The (010) surface of Li3AlGa2S3Se3 (space group Cm) (5.5 Å film) was studied in HSE06@PBE, where its theoretical band gap equals 2.6 eV.
Within HSE06, Sc2In3AlN6(010) surface (space group C2/m) (thickness t = 14.4 Å) is found to have a theoretical band gap of 1.2 eV.
Within BLYP, MnTiP2 (space group P-3m1) is found to have a theoretical band gap of 0.0 eV.
Within PBEsol, SrCaSn(010) surface (space group Pnma) (thickness t = 5.1 Å) is found to have a theoretical band gap of 0.0 eV.
SrAuBi (space group P63/mmc) was studied in WC, where its theoretical band gap equals 0.0 eV.
Within PBE, Rh2Co4Ni (space group Imm2) is found to have a theoretical band gap of 0.0 eV.
TiNbGe2(100) surface (space group Cmmm) (thickness t = 5.4 Å) was studied in PBEsol, where its theoretical band gap equals 0.0 eV.
Within PBE, SrN2 (space group I4/mmm) is found to have a theoretical band gap of 0.0 eV.
wurtzite MgTe(10-10) surface (space group P63mc) (thickness t = 16.0 Å) was studied in HSE06@PBE, where its theoretical band gap equals 3.2 eV. In experiments on bulk MgTe (β, wurtzite, P63mc), the band gap is 3.49 eV (direct).
AlSb(100) surface (space group I-4m2) (thickness t = 10.9 Å) was studied in LDA, where its theoretical band gap equals 0.0 eV. When bulk AlSb (F-43m) is measured, the band gap is 1.63 eV (300 K, bulk).
Within LDA, HfZrO4(010) surface (space group Pc) (thickness t = 15.1 Å) is found to have a theoretical band gap of 3.5 eV.
Within HSE06@PBE, Ge2SiN4 (space group P21/m) is found to have a theoretical band gap of 4.1 eV.
A 2D sheet of In4TeSeS2 (space group Pm) (2L) was studied in rev-vdW-DF2, where its theoretical band gap equals 0.7 eV.
Within LDA, 3C-SiC (space group F-43m) is found to have a theoretical band gap of 1.3 eV. As measured, it has a band gap of 2.3 eV.
Within HSE06@PBE, the (100) surface of NaInSeTe (space group C2/m) (8.0 Å film) is found to have a theoretical band gap of 2.6 eV.
Within PBE+D3(BJ), Bi2Te2Se (space group R3m) is found to have a theoretical band gap of 0.4 eV. Experimentally, Bi2Te2Se (R-3m) has a band gap of 0.3 eV (n-type).
Within WC, geikielite (MgTiO3) (space group R-3) is found to have a theoretical band gap of 3.6 eV. In experiments on it, the band gap is 3.7 eV (298 K).
TiAu2 (space group I4/mmm) was studied in PW91, where its theoretical band gap equals 0.0 eV.
Within r²SCAN, a 2D sheet of Sc3Sb3SeS2Te6 is found to have a theoretical band gap of 1.0 eV.
hexagonal diamond Si(10-10) surface (space group P63/mmc) (H-passivated thin film, t = 13.3 Å) was studied in HSEsol, where its theoretical band gap equals 1.3 eV. Measurements on bulk Si (4-layer polytype, P63/mmc) find a band gap of 1.2 eV (optical transmission).
A 2D sheet of SnPbO2 (space group P4/nmm) (3L) was studied in HSE06@PBE, where its theoretical band gap equals 1.6 eV.
A 2D sheet of SnGeSe2 (space group Pmc21) (3L) was studied in HSE06@PBE, where its theoretical band gap equals 1.0 eV.
A 2D sheet of SnSb2Te4 was studied in HSE06@PBE, where its theoretical band gap equals 0.8 eV.
A sheet of WMoS2Se2 (space group Cm) (1 layer) was studied in optB88-vdW, where its theoretical band gap equals 1.5 eV. In experiments on WMoS2Se2 (alloy, P63/mmc), the optical gap is 1.74 eV (nanostructure, UV-Vis absorbance).
Within LDA, zinc-blende MgO(110) surface (thickness t = 8.0 Å) is found to have a theoretical band gap of 2.8 eV. When bulk MgO (Fm-3m) is measured, the band gap is 7.8 eV.
hexagonal Na3P(0001) surface (space group P63/mmc) (thickness t = 13.2 Å) was studied in PBE, where its theoretical band gap equals 0.5 eV.
Within PBEsol, CuInO2(11-20) surface (space group P3m1) (thickness t = 6.9 Å) (remark: doubtful: the gap is so narrow that the bands may be crossed or inverted) is found to have a theoretical band gap of 0.0 eV.
B2 CoAl(110) surface (space group Pm-3m) (thickness t = 4.0 Å) was studied in r²SCAN, where its theoretical band gap equals 0.0 eV. Measurements on bulk CoAl (Pm-3m) find a band gap of 0 eV (metallic, no gap).
Within r²SCAN, MoCrAl (space group I4mm) (remark: doubtful) is found to have a theoretical band gap of 0.0 eV.
Within r²SCAN, MnCoFe5Ni (space group P4/mmm) is found to have a theoretical band gap of 0.0 eV.
Zr2Ta3(0001) surface (space group R-3m) (thickness t = 14.6 Å) was studied in PBE, where its theoretical band gap equals 0.0 eV.
BaAu2PbO4(010) surface (space group C2/m) (thickness t = 7.6 Å) was studied in PW91, where its theoretical band gap equals 0.2 eV.